* Mo₂VSi₃C₆ (space group P3m1, #156): SCAN+rVV10 (remark: doubtful: the cell isn't fully relaxed) theoretical band gap 0.00 eV
* InCoSc₂ (space group P4/mmm, #123): DFT (LDA) (remark: doubtful) formation energy -0.49 eV/atom
* RbNa2P (space group Pmmn): DFT-PBEsol shear modulus (Hill average) 9.81 GPa, Young's modulus (Hill average) 24.72 GPa, Poisson's ratio (Hill average) 0.260, longitudinal speed of sound in a polycrystal 3.624 km/s, transverse speed of sound in a polycrystal 2.063 km/s
* Zr₈SiC₃ (space group R3̄m, #166), at 12 GPa: MGGAC density of states within about 0.4 eV of the Fermi level 0.495 states/eV per atom
* Ti₃SiO (space group Pm3̄m, #221): SevenNet-0 (machine-learned potential) (remark: without LO-TO splitting) highest zone-center phonon 440 cm-1
* GaCuPd₂ (space group P4/mmm, #123), +0.8% biaxial strain in the (001) plane: DFT-PBEsol density of states within about 0.2 eV of the Fermi level 0.188 states/eV per atom, mean Fermi velocity 6.377 10⁵ m/s, energy relative to the unstrained cell 0.844 meV/atom, mean in-plane stress, positive in tension 1.375 GPa
* SbGa2NAs2 (space group Imm2): DFT (r2SCAN) density 5.651 g/cm³, mean distance to the nearest neighbour 2.284 Å, lattice constant a 3.697 Å, lattice constant b 4.118 Å, lattice constant c 16.41 Å, mean distance from the Sb site to its 2 nearest neighbours 2.251 Å
* Nb₃TaGa₄O₁₆ (space group C2, #5), -3.6% uniaxial strain along [001]: DFT (r2SCAN) theoretical smallest direct gap 3.703 eV
* SnPb₄S₄Te (space group I4mm, #107), +1% uniaxial strain along [100]: PET-OMAD-S (machine-learned potential) volume 27.7 Å³/atom
* CuRu₄Ta₃ (space group Pmmm, #47), +1% uniaxial strain along [001]: DFT (r2SCAN) volume 15.1 Å³/atom
* Ca₂Cs₄Cl₄IBr₃ (space group Amm2, #38), +1% uniaxial strain along [010]: DFT (r2SCAN) energy relative to the unstrained cell 0.286 meV/atom, uniaxial stress, positive in tension 0.295 GPa
* In₂SbAl₂P₅ (space group I4̄m2, #119): rMGGAC theoretical band gap 0.00 eV
* Sn₂MgSb₂ (space group R3̄m, #166), on the lattice of MgSn2As2: PET-MAD-S 1.6 (machine-learned potential) shear modulus (Hill average) 35.63 GPa, Young's modulus (Hill average) 94.48 GPa, elastic constant C11 139.9 GPa, elastic constant C12 56.45 GPa, elastic constant C13 78.04 GPa, elastic constant C33 110.0 GPa
* Ni₂LaGe₂ (space group I4/mmm, #139): MACE-MPA-0 (machine-learned potential) volume 17.5 Å³/atom
* ilmenite-type NbLiO₃: DFT-PBEsol hole mass (harmonic mean over directions) 1.714 m_e
* Sn4ZnSeTe4 (space group R3m), on the lattice of Pb4ZnSeTe4: hybrid DFT (HSE06) (remark: doubtful: a control may not isolate what it is meant to, or may not be quite as described) theoretical smallest direct gap 0.776 eV
* VTaSi₆C₈ (space group Pm, #6), -3% uniaxial strain along [100]: DFT (r2SCAN) volume 10.8 Å³/atom
* Cu₄KRbCl₄I₂ (space group Pm, #6): PET-MAD-S 1.6 (machine-learned potential) lowest optical phonon at the zone centre (negative if imaginary) 38.22 cm⁻¹
* FeY₂C (space group Immm, #71), no spin: AM05 density of states within about 0.4 eV of the Fermi level 0.912 states/eV per atom, energy relative to the ferromagnetic start 19.33 meV per Fe atom
* ordered Mg₀.₅Zn₀.₅O (space group P3m1, #156), -1.5% uniaxial strain along [11-20]: rSCAN electron effective mass 0.28 m_e
* TaLaBa₂O₆ (space group C2/m, #12), +1% uniaxial strain along [100], other dimensions held: hybrid DFT (HSE06) theoretical band gap 5.08 eV
* C₂H₈N₂ (space group P2₁/c, #14), at 2 GPa: MACE-MPA-0+D3(BJ) (machine-learned potential) volume 7.3 Å³/atom [lab value: C2H8N2 (P21/c) at ambient pressure: volume 6.74 Å³/atom (296 K, diffraction)]
* Hf₂CaBaO₆ (space group Amm2, #38): vdW-DF-C09 theoretical smallest direct gap 3.943 eV
* MnCdOS (space group Pmmn, #59), spins 90° spiral: DFT-PBEsol density of states within about 0.4 eV of the Fermi level 0.409 states/eV per atom, largest spin moment on one atom 3.853 μB
* monoclinic Ga₂Se₃, +1% uniaxial strain along [010]: hybrid DFT (HSE06) volume 25.5 Å³/atom [lab value: unstrained Ga2Se3 (Cc): volume 24.56 Å³/atom (diffraction)]
* Al₂Ta (space group Fddd, #70): EAM (force field) energy relative to the P6422 structure -18.00 meV/atom
* Pd₃V (space group Pm3̄m, #221): DFT-PBEsol density of states within about 0.2 eV of the Fermi level 1.160 states/eV per atom, spin polarisation near the Fermi level 88.76 %, largest spin moment on one atom 1.307 μB
* MoNa₂F₆ (space group P3̄1m, #162), -0.75% biaxial strain in the (10-10) plane: DFT (LDA) magnetic moment 0.22 μB/atom
* HfSnS2Se2 (space group P-3m1): rev-vdW-DF2 (remark: doubtful: the gap is so narrow that the bands may be crossed or inverted) theoretical band gap 0.11 eV
* FeCl₂F₆ (space group R3̄, #148), at 3 GPa: SCAN+rVV10 magnetic moment 0.22 μB/atom
* Y₂Mg₂O₅ (space group P6₃/mmc, #194), on the lattice of Mg2Sc2O5: SCAN (remark: doubtful) hole mass (harmonic mean over directions) 1.396 m_e
* RbNaPo (space group P4/nmm): DFT-PBEsol shear modulus (Hill average) 7.81 GPa, Young's modulus (Hill average) 20.09 GPa, elastic constant C11 28.28 GPa, elastic constant C12 6.47 GPa, elastic constant C13 11.89 GPa